Calculated properties

| formula | space group | case | theory | result | expt. |
|---|---|---|---|---|---|
| BiTaCl8 | P2 | - | PET-OMat-S+D3(BJ) (machine-learned potential) | polycrystalline shear modulus in the Voigt-Reuss-Hill approximation 4.40 GPa; E_Hill 11.44 GPa; polycrystalline Poisson's ratio ν (Hill average) 0.300 | - |
| AgCuAs2Te2 | Pmn2_1, #31 | - | PET-OMat-S (machine-learned potential) | polycrystalline shear modulus in the Voigt-Reuss-Hill approximation 14.15 GPa; E_Hill 38.56 GPa | - |
| In2Ga2SiO8 | C2/m, #12 | - | MACE-MPA-0 (machine-learned potential) | polycrystalline shear modulus in the Voigt-Reuss-Hill approximation 59.67 GPa; E_Hill 157.2 GPa; polycrystalline Poisson's ratio ν (Hill average) 0.317; longitudinal sound speed in the polycrystalline material 6.432 km/s; transverse elastic wave velocity in the polycrystal 3.329 km/s; θD from elastic constants 478.6 K | - |
| gallium aluminum nitride (Ga2AlN3) | P3m1, #156 | - | PET-MAD-S 1.6+D3(BJ) (machine-learned potential) | polycrystalline shear modulus in the Voigt-Reuss-Hill approximation 118.1 GPa; E_Hill 295.5 GPa; C11 392.0 GPa; C12 117.7 GPa; C13 82.63 GPa; C33 428.5 GPa | - |
| gold | - | - | EAM (force field) | polycrystalline shear modulus in the Voigt-Reuss-Hill approximation 27.53 GPa; E_Hill 78.30 GPa; C11 186.5 GPa; C12 157.5 GPa; C44 42.21 GPa | shear modulus = 29 GPa, Young's modulus = 80 GPa (fcc, 293 K), C11 = 187 GPa (single crystal, 298 K), C12 = 163.1 GPa (fcc, 300 K), C44 = 42 GPa (cubic, single crystal, 296.5 K) |
| intermetallic CoCuAl2 | P-6m2, #187 | - | PET-OMat-S (machine-learned potential) | polycrystalline shear modulus in the Voigt-Reuss-Hill approximation 74.37 GPa; E_Hill 187.3 GPa; C11 205.7 GPa; C12 87.55 GPa; C13 78.33 GPa; C33 274.0 GPa | - |
| Sc2AlInN4 | Imma | Imma order with 62% unlike pairs | PET-MAD-S 1.6 (machine-learned potential) | polycrystalline shear modulus in the Voigt-Reuss-Hill approximation 143.8 GPa; E_Hill 350.4 GPa; highest zone-center phonon frequency of the computed cell 708.0 1/cm; total-energy difference E − E(ordered P2/m) 17.48 meV per atom | - |
| rock-salt indium monophosphide | Fm-3m, #225 | - | SevenNet-l3i5 (machine-learned potential) | polycrystalline shear modulus in the Voigt-Reuss-Hill approximation 26.29 GPa; E_Hill 70.66 GPa; C11 123.9 GPa; C12 51.00 GPa; C44 21.08 GPa; polycrystalline Poisson's ratio ν (Hill average) 0.344 | InP (F-43m): shear modulus = 34.3 GPa (isotropic average of measured elastic constants), Young's modulus = 95 GPa (polycrystal), Poisson's ratio = 0.36 |
| ScLaBiRuO6 | R3, #146 | - | CHGNet 0.3.0 (machine-learned potential) | polycrystalline shear modulus in the Voigt-Reuss-Hill approximation 28.30 GPa; E_Hill 78.33 GPa; C11 188.7 GPa; C12 130.6 GPa; C13 97.13 GPa; C33 99.68 GPa | - |
| gadolinium lutetium oxide (GdLuO3) | P3m1, #156 | - | SevenNet-0 (machine-learned potential) | polycrystalline shear modulus in the Voigt-Reuss-Hill approximation 32.53 GPa; E_Hill 90.79 GPa; C11 236.6 GPa; C12 150.4 GPa; C13 99.06 GPa; C33 172.8 GPa | - |
| TiNi5 | F-43m | - | EAM (force field) | polycrystalline shear modulus in the Voigt-Reuss-Hill approximation 60.96 GPa; E_Hill 158.8 GPa; C11 203.6 GPa; C12 98.92 GPa; C44 67.48 GPa; polycrystalline Poisson's ratio ν (Hill average) 0.302 | - |
| scandium yttrium nitride (ScYN2) | P4/mmm, #123 | - | PET-OMat-S (machine-learned potential) | polycrystalline shear modulus in the Voigt-Reuss-Hill approximation 130.3 GPa; E_Hill 311.3 GPa; C11 344.6 GPa; C12 76.66 GPa; C13 86.96 GPa; C33 340.5 GPa | - |
| Ga3As2Bi | I-4m2, #119 | in the unit cell of Ga3P2Bi | PET-OMAD-S (machine-learned potential) | polycrystalline shear modulus in the Voigt-Reuss-Hill approximation 28.09 GPa; E_Hill 75.35 GPa; C11 123.5 GPa; C12 47.40 GPa; C13 65.43 GPa; C33 109.5 GPa | - |
| wurtzite CdS | P63mc | - | MACE-MPA-0 (machine-learned potential) | polycrystalline shear modulus in the Voigt-Reuss-Hill approximation 14.73 GPa; E_Hill 40.31 GPa; C11 70.68 GPa; C12 44.98 GPa; C13 35.35 GPa; C33 87.75 GPa | shear modulus = 15 GPa, Young's modulus = 45 GPa, C11 = 85.6 GPa, C12 = 58.1 GPa (hexagonal, single crystal, constant electric field), C13 = 47.9 GPa (hexagonal, single crystal, 293 K, ultrasonic), C33 = 91.83 GPa (B4 (α-ZnS type), 300 K) |
| Ta2NbN3 | P3 | - | SevenNet-0 (machine-learned potential) | polycrystalline shear modulus in the Voigt-Reuss-Hill approximation 80.52 GPa; E_Hill 221.2 GPa; C11 344.8 GPa; C12 245.3 GPa; C13 234.6 GPa; C33 558.7 GPa | - |
| hafnium tungsten nitride (HfWN2) | P-3m1, #164 | - | PET-OMat-S (machine-learned potential) | polycrystalline shear modulus in the Voigt-Reuss-Hill approximation 181.3 GPa; E_Hill 454.9 GPa; C11 479.4 GPa; C12 166.1 GPa; C13 222.5 GPa; C33 653.5 GPa | - |
| MoSeTe | P6_3mc, #186 | - | MACE-MPA-0+D3(BJ) (machine-learned potential) | polycrystalline shear modulus in the Voigt-Reuss-Hill approximation 26.67 GPa; E_Hill 67.78 GPa; C11 129.9 GPa; C12 32.77 GPa; C13 21.13 GPa; C33 63.16 GPa | - |
| CdHgSTe | P4/mmm, #123 | - | PET-MAD-S 1.6 (machine-learned potential) | polycrystalline shear modulus in the Voigt-Reuss-Hill approximation 27.98 GPa; E_Hill 72.99 GPa; C11 106.8 GPa; C12 53.20 GPa; C13 42.54 GPa; C33 79.34 GPa | - |
| K2BaGeO4 | I-4, #82 | - | SevenNet-0 (machine-learned potential) | polycrystalline shear modulus in the Voigt-Reuss-Hill approximation 10.83 GPa; E_Hill 29.84 GPa; polycrystalline Poisson's ratio ν (Hill average) 0.378; longitudinal sound speed in the polycrystalline material 3.980 km/s; transverse elastic wave velocity in the polycrystal 1.763 km/s; θD from elastic constants 214.8 K | - |
| CSiO4 | F-43m, #216 | - | MACE-MPA-0 (machine-learned potential) | polycrystalline shear modulus in the Voigt-Reuss-Hill approximation 70.66 GPa; E_Hill 187.9 GPa; C11 237.3 GPa; C12 156.9 GPa; C44 103.1 GPa; polycrystalline Poisson's ratio ν (Hill average) 0.330 | - |
| tin aluminum hafnium oxide (SnAl2HfO6) | P4/mmm, #123 | - | GGA-PBE | polycrystalline shear modulus in the Voigt-Reuss-Hill approximation 116.2 GPa; E_Hill 290.3 GPa; C11 332.2 GPa; C12 146.7 GPa; C13 116.6 GPa | - |
| sodium calcium indium phosphide (NaCaIn3P4) | P-43m, #215 | - | MACE-MPA-0+D3(BJ) (machine-learned potential) | polycrystalline shear modulus in the Voigt-Reuss-Hill approximation 15.58 GPa; E_Hill 42.66 GPa; C11 74.97 GPa; C12 43.90 GPa; C44 15.62 GPa; polycrystalline Poisson's ratio ν (Hill average) 0.369 | - |
| tantalum titanium nitride (TaTiN) | P31m, #157 | - | PET-OMAD-S (machine-learned potential) | polycrystalline shear modulus in the Voigt-Reuss-Hill approximation 122.4 GPa; E_Hill 310.9 GPa; C11 383.2 GPa; C12 139.5 GPa; C13 150.7 GPa; C33 376.6 GPa | - |
| ordered InP0.5Sb0.5 | R3m, #160 | - | PET-OMat-S (machine-learned potential) | polycrystalline shear modulus in the Voigt-Reuss-Hill approximation 20.67 GPa; E_Hill 53.48 GPa; C11 72.72 GPa; C12 28.61 GPa; C13 25.80 GPa; C33 83.14 GPa | - |